Lu₂ScAlO₆ (I4/m) by PBE+rVV10L => mean electron effective mass 0.92 m_e
CaHgSnSe3 (P-6), on the lattice of CaHgGeSe3 by TASK => mean electron effective mass 2.15 m_e
K2GeF6 (P-3m1), +1.5% uniaxial strain along [0001], other dimensions held by LDA => mean electron effective mass 0.66 m_e
MgZnO₂ (P3m1), (101̄0) in-plane biaxial strain of -1% by PBEsol => mean electron effective mass 0.29 m_e
Zn₃InGaO₆ (R3m), (0001) in-plane biaxial strain of +3.6%, no out-of-plane cell relaxation by PBEsol (remark: doubtful: the differences between the cells may be largely numerical noise or rounding) => mean electron effective mass 0.16 m_e; vs measured: unstrained Zn3InGaO6 (R-3m): electron mass = 0.2 m_e (Seebeck coefficient against carrier density)
YSc₂N₃ (Cmcm) by PBE => mean electron effective mass 0.37 m_e
Mg3Zn5S4Se4 (Pm), -1.5% uniaxial strain along [010] by PBEsol => mean electron effective mass 0.16 m_e
ZnAl₂O₄ spinel (Fd3̄m), (001) in-plane biaxial strain of +3%, no out-of-plane cell relaxation by GLLB-SC => mean electron effective mass 0.37 m_e
Ga4As3P (Cm) by PBEsol => mean electron effective mass 0.08 m_e; vs measured: GaP0.25As0.75 (alloy, F-43m): electron mass = 0.15 m_e (5.7e+18 carriers per cm³, 300 K, n-type, reflectivity and Faraday rotation)
Zn₄TeSe₃ (P4̄3m) by PBEsol => mean electron effective mass 0.09 m_e
CsKSn₂Cl₆ (P4/mmm), fixed CsRbSn₂Cl₆ cell by PBEsol => mean electron effective mass 0.14 m_e
CsHgAs₃O₆ (R3) by PBEsol => mean electron effective mass 1.03 m_e
K₄PbCSe (R3m) by PBE+D3 => mean electron effective mass 1.83 m_e
B₂NP (P3m1) by GFN1-xTB (tight binding) => mean electron effective mass 0.74 m_e
3R-MoSe2 (R3m) by rev-vdW-DF2 => mean electron effective mass 0.60 m_e; vs measured: MoSe2 (1H monolayer, P63/mmc): electron mass = 0.8 m_e (monolayer, temperature dependence of Shubnikov-de Haas oscillation amplitude)
Sr₃CaPtO₆ (R3̄c) by MS2 (remark: doubtful) => mean electron effective mass 3.37 m_e